Computed values

[SevenNet-l3i5 (machine-learned potential)] neptunium [P4/nmm]: volume = 18.4 Å³/atom; vs measured: Np (Pnma): volume = 19.22 Å³/atom (diffraction)